| Compound | Space group | Case | Functional | Theoretical band gap [eV] | expt. |
|---|---|---|---|---|---|
| Ag4O3 | I41/amd | - | N12 | 0.00 | - |
| Mg3ZnO4 | C2/m | -0.75% biaxial strain in the (100) plane | HSEsol | 5.13 | - |
| Mn$_3$Pb | P6$_3$/mmc, #194 | - | HSE12s | 0.00 | - |
| BaHgSn | P-6m2, #187 | - | HSE | 0.00 | - |
| 2H-VTe$_2$ | P6$_3$/mmc, #194 | - | HSE | 0.00 | - |
| chalcopyrite ZnSiAs2 | I-42d | at 6 GPa | TASK | 1.74 | ZnSiAs2 (I-42d) at ambient pressure: band gap 1.7 eV |
| D022 TaNi$_3$ | - | (001) biaxial strain, ε = -2.4% | HSE | 0.00 | - |
| zinc-blende BeTe | - | - | HSE | 2.71 | band gap 2.8 eV (zinc blende, 300 K, indirect, optical reflection) |
| BaHBrCl | Pm, #6 | - | r2SCAN+SOC | 5.60 | - |
| BaMoBiO$_6$ | P312, #149 | - | HSE | 0.00 | - |
| RbK2LaCl6 | R3 | uniaxially strained by +4.5% along [0001] | LDA (VWN) | 4.56 | - |
| Ba2Sr2P2O | I4/mmm | - | vdW-DF2 | 0.88 | - |